Simulation summary

When AlGa5N6 [Cm] is calculated with DFT (PBE), the mass density is 5.497 g/cm^3, the average nearest-neighbour interatomic distance is 1.946 angstrom, the unit-cell edge length a is 11.81 angstrom, the lattice parameter b is 3.203 angstrom, the unit-cell edge length c is 7.609 angstrom and the conventional unit-cell parameter β is 105.2 °.
When MoVS4 [P-6m2] is calculated with DFT (PBE) (remark: doubtful: it includes the strain energy of another functional's geometry), the E_f is -0.88 eV/atom.
We ran PET-OMat-S (machine-learned potential) on ZrGe3O8 [C222] (+0.5% (001) biaxial strain) and found that its strain energy E_s is 0.389 meV atom⁻¹ and its mean in-plane stress σ_∥ (positive = tensile) is 1.070 GPa.
We ran DFT (PBE) on PbZnS2 [R-3m] (constrained to the PbCdS2 lattice) and found that its calculated minimum direct band gap is 0.738 eV.
We ran LAK on ordered BaZr0.5Ti0.5O3 [Fm-3m] and found that its calculated band gap is 2.86 eV. In experiments on BaZr0.5Ti0.5O3 (alloy, Pm-3m), the band gap is 3.3 eV (diffuse reflectance).
We ran DFT (PBE) on a 2D sheet of Ta4MoS10 and found that its average DOS within approximately ±0.2 eV of the Fermi level is 0.506 states/eV per atom.
We ran r2SCAN+rVV10 on SnSeTe [P-3m1] and found that its volume is 29.0 A^3/atom.
We ran DFT (PBEsol) on K2WCl6 [Fm-3m] (+1% (001) biaxial strain) and found that its calculated band gap is 0.00 eV.
We ran PW91 on YSc2N3 [I4/mmm] (remark: without LO-TO splitting) and found that its highest-frequency Γ mode without LO–TO splitting is 577 cm⁻¹.
We ran SevenNet-l3i5 (machine-learned potential) on HfSi3N4 [P4/mmm] (remark: doubtful: it relaxed to a cell whose proportions differ from the given one's by over 8%; without LO-TO splitting) and found that its highest-frequency Γ mode without LO–TO splitting is 993 cm⁻¹.
When Ba3ZrTi2O9 [Pmm2] is calculated with DFT (PBEsol), the volume is 13.4 A^3/atom.
When AgAuPd2In8 [P422] is calculated with r2SCAN meta-GGA (remark: doubtful: it includes the strain energy of another functional's geometry), the E_f is -0.27 eV/atom.
When a 2D sheet of ScBiSb2Te6 (biaxial strain ε_∥ = +1.5%) is calculated with r2SCAN meta-GGA (remark: doubtful), the IP is 5.04 eV.
When orthorhombic PtSi [Pnma] (+2% biaxial strain in the (001) plane, other dimensions held) is calculated with DFT (PBE), the average nearest-neighbour interatomic distance is 2.445 angstrom, the minimum first-shell distance around Si is 2.445 angstrom and the d_max from Si to its first coordination shell is 2.951 angstrom.
When t-ZrO2 is calculated with GW (G₀W₀@PBE), the calculated minimum direct band gap is 5.639 eV. In the lab, ZrO2 (tetragonal, P42/nmc) shows a smallest direct gap of 5.87 eV (film, nanostructure, 5 nm layers in Al2O3 nanolaminate, Al2O3 absorption subtracted, optical transmission and reflection).
We ran r2SCAN meta-GGA on Sr2MgWO6 [I4/m] (-3% (001) biaxial strain) (remark: without LO-TO splitting) and found that its highest-frequency Γ mode without LO–TO splitting is 883 cm⁻¹. In the lab, unstrained Sr2MgWO6 (I4/m) shows a highest zone-centre phonon of 857 cm⁻¹ (powder, Raman).